First-principles data

H2MnO2, sheet, +2% biaxial strain in its plane / MACE-MPA-0 (machine-learned potential) / minimum optical phonon frequency ω_min at the Γ point (imaginary modes negative): 230.6 1/cm
Cd3Zn3Se2Te4 in P3m1, +2% uniaxial strain along [1-100] / SevenNet-0 (machine-learned potential) / total energy per atom referenced to zero strain: 1.390 meV atom⁻¹ / uniaxial stress (tension positive): 0.734 GPa
hexagonal VB₂ / PBEsol / bulk modulus B0: 299 GPa; vs measured: bulk modulus = 262 GPa (high-pressure X-ray diffraction)
epsilon-In₂S₃ / LDA (remark: doubtful: the gap is so narrow that the bands may be crossed or inverted) / calculated minimum direct band gap: 0.286 eV; vs measured: In2S3 (β, tetragonal, spinel type, I41/amd): smallest direct gap = 2.03 eV
gahnite (ZnAl₂O₄) / PBEsol / volume per atom: 9 A^3/atom; vs measured: volume = 9.44 Å³/atom (diffraction)
Ni₆CuO₈ in Fm3̄m / PBE+U / ΔHf: -1.1 eV per atom
BaS in P6₃/mmc, started as NiAs type / PET-MAD-S 1.6+D3(BJ) (machine-learned potential) / volume per atom: 33 A^3/atom; vs measured: BaS (Fm-3m): volume = 32.58 Å³/atom (diffraction)
C14 ZrMn₂ in P6₃/mmc / PBEsol / volume per atom: 14 A^3/atom